Mg₅Rh₂Zn₅ in C2/m was studied in r2SCAN, where its volume equals 16.7 Å³/atom.

KSn₂P₂ in R-3m was studied in r²SCAN+rVV10, where its volume equals 26.0 Å³/atom.

Within r²SCAN+U, Cu₂MgV₂O₈ in C2/m is found to have a volume of 11.2 Å³/atom. In experiments on Cu2MgV2O8 (P21/c), the volume is 11.92 Å³/atom (diffraction).

Within r2SCAN, Li₂SrPH in Cmcm is found to have a volume of 16.2 Å³/atom.

Within r²SCAN+rVV10, Y₄GeTe₃ in Cmmm is found to have a volume of 28.2 Å³/atom.

HfTaGa in Ima2 was studied in r2SCAN, where its volume equals 18.0 Å³/atom.

Cu₃(TeO₃)₂Cl₂ in C2/m was studied in r²SCAN+U+rVV10, where its volume equals 16.5 Å³/atom.

La₄RhZn₃ in P4/mmm was studied in r2SCAN, where its volume equals 25.6 Å³/atom.

Within r2SCAN, K₂NpF₆ in Immm is found to have a volume of 16.9 Å³/atom.

Within r²SCAN+rVV10, Cs3Hg2Br5Cl2 in I4/mmm is found to have a volume of 35.7 Å³/atom.

NiTeS₂ in R-3m was studied in r2SCAN, where its volume equals 19.9 Å³/atom.

Within r²SCAN+rVV10, AgBr₂ in C2/m is found to have a volume of 27.2 Å³/atom.

Within r2SCAN, Mg₆Ga₈Al in R-3 is found to have a volume of 19.7 Å³/atom.

Within r2SCAN, Sr₂Cu₂PuS₅ in C2/m is found to have a volume of 21.7 Å³/atom.

Within r2SCAN, Ba₅Au₃ in P6₃/mcm is found to have a volume of 38.3 Å³/atom.

Within r2SCAN, YFeCoB₂ in I-4m2 is found to have a volume of 12.0 Å³/atom.

Within r2SCAN, Ta₂Fe₃Ge in P6₃/mmc is found to have a volume of 13.6 Å³/atom.

NaGa(TeO3)2 in Pbca was studied in r2SCAN, where its volume equals 13.6 Å³/atom.

Cs2PuB2O7 in C2/c was studied in r²SCAN+U, where its volume equals 17.4 Å³/atom.

Within r²SCAN+U, Na₂AgPuI₆ in R3 is found to have a volume of 38.4 Å³/atom.

Ni₂AuZn₈ in C2/m was studied in r2SCAN, where its volume equals 13.4 Å³/atom.

BaMnCr₂O₈ in P-3m1 was studied in r²SCAN+U, where its volume equals 15.9 Å³/atom.

Within r²SCAN+rVV10, C5H8N2O4S in P21/c is found to have a volume of 9.2 Å³/atom. Experiment gives it a volume of 9.71 Å³/atom (120 K, diffraction).

YHg₂ in P6/mmm was studied in r2SCAN, where its volume equals 23.8 Å³/atom. As measured, it has a volume of 23.23 Å³/atom (diffraction).

Rb₂Pd₃ZrS₆ in Fmmm was studied in r2SCAN, where its volume equals 24.6 Å³/atom.

Pt₂Ag₈Au in C2/m was studied in r2SCAN, where its volume equals 16.8 Å³/atom.

Within r2SCAN, LaRhGa11 in C2/m is found to have a volume of 18.1 Å³/atom.

Within r2SCAN, TaNbGe in Pnma is found to have a volume of 17.0 Å³/atom.

Within r2SCAN, CrNi₁₅Ge₄ in P4/mmm is found to have a volume of 11.0 Å³/atom.

Tl(H2)(SeH) in P21/c was studied in r²SCAN+rVV10, where its volume equals 18.1 Å³/atom.

Within r2SCAN, NaAgMoO₄ in Pnma is found to have a volume of 14.6 Å³/atom.

CaPdAl₉ in P6₃/mmc was studied in r2SCAN, where its volume equals 18.3 Å³/atom.